Pt2SSe3 (No. 12) by PBE+D3(BJ) => volume 19.2 Å³/atom
beta-InGaO3 by SevenNet-0 (machine-learned potential) => volume 12.8 Å³/atom [measured: InGaO3 (P63/mmc): volume 11.42 Å³/atom (diffraction)]
Mg2ZnCd5O8 (No. 6) by r²SCAN => volume 14.6 Å³/atom
In3Al3AsPSb4 (No. 8) by PET-OMat-S (machine-learned potential) => volume 30.3 Å³/atom
TiTa2NbO8 (No. 12) by GGA-PBE => volume 11.8 Å³/atom
HfSiO4 (No. 65) by GGA-PBEsol => volume 10.1 Å³/atom [measured: HfSiO4 (I41/amd): volume 10.73 Å³/atom (diffraction)]
Li2TaNbO6 (Amm2) by MACE-MPA-0 (machine-learned potential) => volume 14.7 Å³/atom
Na3AsSe4 (No. 114) by GGA-PBE => volume 25.8 Å³/atom
wurtzite ZnSe by GGA-PBE => volume 23.6 Å³/atom [measured: volume 22.39 Å³/atom (diffraction)]
ScInN2 (No. 123) by MACE-MPA-0 (machine-learned potential) => volume 12.3 Å³/atom
HfSnGeSi3N8 (No. 6) by PET-MAD-S 1.6+D3(BJ) (machine-learned potential) => volume 12.4 Å³/atom
BP (P63/mmc) by rev-vdW-DF2 => volume 16.0 Å³/atom [measured: BP (F-43m): volume 11.77 Å³/atom (diffraction)]